We ran r2SCAN+U on CsFeMo2O8 [P-3m1] and found that its ρ is 3.71 g/cc and its energy relative to competing phases is -11 meV/atom.
When a (31-2) slab of Ag₅Cd₃ [C2/m] is calculated with r2SCAN+rVV10, the workfunction is 4.53 eV.
We ran r2SCAN+rVV10 on jadeite (NaAlSi2O6) [C2/c] and found that its atomic volume is 9.9 Å³/atom. In experiments on NaAlSi2O6 (C2/c), the volume is 10.02 Å³/atom (2 K, diffraction).
When ZnBeO₂ [Pna2₁] is calculated with HSE06 with spin-orbit coupling where it matters, at 300 K, the m*_DOS,e (HSE06) is 0.40 mₑ.
When MnRuP [Pnma] is calculated with r²SCAN, the ΔEf is -0.68 eV atom⁻¹.
We ran r2SCAN, for its lowest face on YZrN2 [R-3m] and found that its specific surface energy is 1.35 J/m2 and its work function is 1.72 eV.
When Nb₄SiC₂ [Cmcm] is calculated with r²SCAN, the G-modulus is 120 GPa and the E-modulus is 308 GPa.
We ran HSE on corundum-type Mg4Ta2O9 [P-3c1] and found that its calculated band gap is 6.03 eV.
We ran HSE on Rb₄HgP₂ [R-3m] and found that its calculated band gap is 1.39 eV.
We ran r²SCAN on Be₃₁NiO₃₂ [Fmm2] (remark: the magnetic order is undecided) and found that its net spin moment is 0.03 μB per atom.
When Ga₂SiS [I-42d] is calculated with the study of doping limits (r2SCAN, against HSE06's band edges), the n-type doping limit (E_CBM − EF) is 0.57 eV, the VBM-referenced Fermi energy at the hole-doping limit is 0.46 eV and the larger of the doping-limit offsets EC − E_lim(n) and E_lim(p) − EV is 0.57 eV.
We ran r²SCAN on a (10-10) slab of Sr₃BiN [P6₃/mmc] and found that its specific surface energy is 0.54 J/m2.
We ran the study of doping limits (r2SCAN+rVV10, against HSE06's band edges) on Cu₂CdSnSeS₃ [Cm] and found that its n-type doping limit (E_CBM − EF) is 0.222 eV and its VBM-referenced Fermi energy at the hole-doping limit is 0.19 eV.
We ran DFT-LDA on Th₅Pd₂ [C2/c] and found that its ΔEf is -0.35 eV atom⁻¹.
When MgRuSb [P4/nmm] is calculated with r2SCAN+rVV10, the atomic volume is 19.4 Å³/atom.
We ran r²SCAN on Ba₂NiSi₃ [P-62m] and found that its bulk modulus K is 53 GPa.